First-principles data

DFT-r2SCAN run on YRh2O6 (P-31m, trigonal) finished: energy of formation = -1.64 eV/atom
DFT-r2SCAN run on Fe2Pd4As (P-4m2, tetragonal) finished: volume = 15.2 Å³/atom
DFT-r2SCAN run on Li2GeO3 (P21/c) finished: density = 3.48 g/cm³, energy above competing phases = 20 meV/atom, cohesive energy = 4.71 eV/atom; vs observed: Li2GeO3 (orthorhombic, Cmc21): density = 3.53 g/cm³
r²SCAN linear response run on KFePdF6 (P4_2/mmc, tetragonal) finished: magnon bandwidth by linear response = 293 meV, Curie-Weiss temperature by linear response = -427 K, magnon speed by linear response = 33.6 km/s
DFT-r2SCAN run on PbMgTi2O6 (R-3, rhombohedral), NSP calculation finished: bulk modulus = 42 GPa
r²SCAN+U run on CrWO4 (Cmmm) finished: density = 7.77 g/cm³, energy above competing phases = -28 meV/atom
DFT-r2SCAN run on Ba3In2O5Cl2 (I4/mmm, tetragonal) finished: energy of formation = -2.52 eV/atom
r²SCAN+rVV10 run on Cs2LaAuCl6 (Fm-3m, cubic) finished: energy of formation = -2.06 eV/atom
DFT-r2SCAN run on ReNF (P2_1/c, monoclinic) finished: bulk modulus = 177 GPa
DFT-HSE06 run on LaCu2BS4 (Ama2) finished: computed least direct gap = 2.45 eV
DFT-HSE06 run on RbBiHf2O6 (Pmc21) finished: computed band gap = 5.25 eV
DFT-r2SCAN run on LiLa2Mg (Fm-3m, cubic) (remark: the magnetic order is undecided) finished: net moment = 0.19 μB/atom
r²SCAN+U run on LiFeO2 (P4_32_12, tetragonal) finished: largest atomic moment = 3.71 μB, magnetisation = 0.00 T, lead of parallel spins over the best other order = -262 meV per magnetic atom; vs observed: LiFeO2 (tetragonal, I41/amd): ordered moment = 4.5 μB (for Fe, 77 K)
DFT-r2SCAN run on CaWO4 (Cmcm, orthorhombic) finished: volume = 16.6 Å³/atom; vs observed: CaWO4 (I41/a): volume = 13.02 Å³/atom (298 K, diffraction)
DFT-HSE06 run on Han purple (BaCuSi2O6) (I4/mmm, tetragonal) finished: computed band gap = 4.32 eV
r²SCAN+rVV10 run on HgPt2I6 (P-1), no spin finished: energy of formation = -0.16 eV/atom
HSE06+D3 run on KSbS2 (Pc, monoclinic) finished: energy of formation = -0.79 eV/atom
r²SCAN+U run on Fe2CrTcO6 (P1, triclinic) finished: energy of formation = -1.81 eV/atom
r²SCAN+rVV10 run on Mo5O14Cl2 (Pc, monoclinic) finished: shear modulus = 25 GPa, Young's modulus = 57 GPa
rev-vdW-DF2 run on TlOH (P-3m1) finished: computed band gap = 1.67 eV
r²SCAN+rVV10 run on AgFeCrF7 (Cc, monoclinic) finished: largest atomic moment = 3.94 μB, magnetisation = 0.00 T, lead of parallel spins over the best other order = -67 meV per magnetic atom
r²SCANh run on Li5AlS4 (P21/m) finished: computed least direct gap = 4.97 eV, density = 1.90 g/cm³, energy above competing phases = 10 meV/atom
r²SCAN+rVV10 run on KAg2VS4 (Pma2, orthorhombic) finished: density = 3.37 g/cm³, energy above competing phases = 35 meV/atom, cohesive energy = 3.81 eV/atom
PBEsol, fully quasi-harmonic run on Sc2Pt5Be2Al (P4/mbm, tetragonal) finished: mean linear thermal expansion at 300 K in the full quasi-harmonic approximation by PBEsol = 9.3 10⁻⁶/K
DFT-PBE run on Au2O3 (Fdd2, orthorhombic) finished: density = 10.54 g/cm³, cohesive energy = 3.16 eV/atom; vs observed: density = 10.61 g/cm³
DFT-r2SCAN run on DyZnGa2Ge3 (P1, triclinic) finished: density = 6.24 g/cm³, states at Fermi level = 0.373 per eV per atom
DFT-r2SCAN run on KTaO3 (Pm-3m) finished: energy of formation = -2.93 eV/atom; vs observed: formation enthalpy = -1408 kJ/mol, or -2.919 eV/atom (perovskite, powder, calorimetry)
HSEsol run on GaTaO4 (I41md) finished: net moment = 0.00 μB/atom
DFT-PBE run on ErFe2B2 (I4/mmm) finished: shear modulus = 88 GPa, Young's modulus = 214 GPa
DFT-PBE run on CaYMnH6 (F-43m) finished: density = 3.74 g/cm³, energy above competing phases = -48 meV/atom, cohesive energy = 3.16 eV/atom
DFT-r2SCAN run on NaNbWO6 (R3) finished: volume = 14.3 Å³/atom
HSE06, on the structure from HSEsol, of the electrons alone, at long wavelengths run on NaAlS2 (R-3m, rhombohedral) finished: refractive index in HSE06 = 2.182, birefringence in HSE06 = 0.217